DFT results

We ran HSE on ZnTe [No. 62] (P = 0.5 GPa) and found that its calculated band gap is 2.0 eV. Experiment gives ZnTe (F-43m) at ambient pressure a band gap of 2.39 eV (2 K).